Formula, Symmetry, Case, Functional, Remark, Electron affinity [eV], measured
ClKO3, -, "(010) slab, approx. thickness 8 Å, S instead of the outermost O", PBEsol, -, 2.76, -
(11-20)-oriented hexagonal N2NbSY surface, P-6m2, 3.6 Å slab, HSE06@PBE, -, 4.17, -
(11-20)-oriented trigonal Al2AsInN2 surface, P3m1, 5.2 Å slab, r2SCAN+D3(BJ), -, 4.54, -
stibnite (S3Sb2), -, "two-dimensional crystal, 3L", r2SCAN+D3(BJ), -, 4.08, -
(110)-oriented zinc-blende SZn surface, F-43m, 15.1 Å slab, PBEsol, -, 3.74, "electron affinity = 3.8 eV ((110) face, photoemission ionisation energy minus band gap)"
Sr2MgWO6, I4/m, "(100) surface, 5.6 Å film", PBEsol, -, 2.22, -
CaZnF4, Cmmm, "(010) surface, 14.1 Å film", vdW-DF-cx, -, 3.33, -
LiNbO2, P63/mmc, "(11-20) surface, 7.2 Å film", r²SCAN, -, 2.48, -
CdCl2-type Cl2Co, -, "two-dimensional crystal, 2L", r2SCAN+rVV10, -, 5.35, -
(0001)-oriented β-N4Si3 surface, -, 4.4 Å slab, SCAN, -, 4.54, N4Si3 (amorphous): electron affinity = 2 eV
monoclinic AsPS3, P2_1/c, "two-dimensional crystal, 4L", HSE06@PBE, -, 3.63, -
(001)-oriented monoclinic Ag2CO3 surface, -, 9.8 Å slab, r2SCAN+D3(BJ), -, 5.06, -
(11-20)-oriented trigonal As2SnZn surface, P3m1, 8.4 Å slab, r2SCAN+rVV10, -, 4.49, -
GeSSe, -, two-dimensional crystal, PBE, doubtful, 5.92, -
(11-20)-oriented wurtzite InP surface, P6_3mc, 8.4 Å slab, r²SCAN, -, 3.76, "InP (cubic, F-43m): electron affinity = 4.38 eV"
(10-10)-oriented wurtzite AlN surface, -, 10.8 Å slab, LAK, -, 2.79, "AlN (wurtzite, P63mc): electron affinity = 1.9 eV (298 K)"
TiO2, Pnma, "(010) surface, 7.5 Å film", HSE06, -, 4.01, "TiO2 (rutile, P42/mnm): electron affinity = 4 eV (single crystal, vacuum-reduced n-type, derived using Au work function 4.9 eV, Au Schottky barrier height)"
(001)-oriented β-Na3S4Sb surface, -, 7.1 Å slab, HSE06@PBE, -, 3.85, -
(10-10)-oriented wurtzite AlSb surface, P6_3mc, 7.5 Å slab, AM05, -, 3.62, "AlSb (zincblende, F-43m): electron affinity = 3.64 eV (298 K)"
(010)-oriented monoclinic GeHfN2O surface, Cc, 6.2 Å slab, TPSS, -, 2.90, -
(001)-oriented γ-AlLiO2 surface, -, 7.8 Å slab, PBEsol, -, 2.54, -
(100)-oriented orthorhombic AsIn3PSb surface, Imm2, 4.4 Å slab, HSE06, -, 3.44, -
1T-PtSe2, P-3m1, "sheet, 3 layers", r2SCAN+D3(BJ), -, 4.73, -
monoclinic GeSSe7Sn3, Pm, "two-dimensional crystal, 2L", LDA, -, 5.76, -
PbS2Sn, -, "(110) slab, roughly 12 Å in thickness, corresponding to a {100} face of the cubic parent", LDA, -, 3.49, -
Sb2SeTe2, -, two-dimensional crystal, LDA, doubtful, 4.73, -
Si3H, -, "sheet, with F for the outermost H", HSE06@PBE, -, 5.32, -
MoSSe, P63mc, "sheet, 2 layers", PBE+D3(BJ), doubtful, 3.59, -
(110)-oriented tetragonal AlGaN2 surface, P4/mmm, 8.3 Å slab, PBEsol, -, 3.42, -
(11-20)-oriented rhombohedral BiNaSeTe surface, R3m, 6.5 Å slab, PBE, -, 3.98, -
(11-20)-oriented CuPt-ordered AlAs2Ga surface, -, 4.1 Å slab, r²SCAN, -, 3.65, -
SnGeO4, P-421m, "(100) surface, 9.2 Å film", PBEsol, -, 6.35, -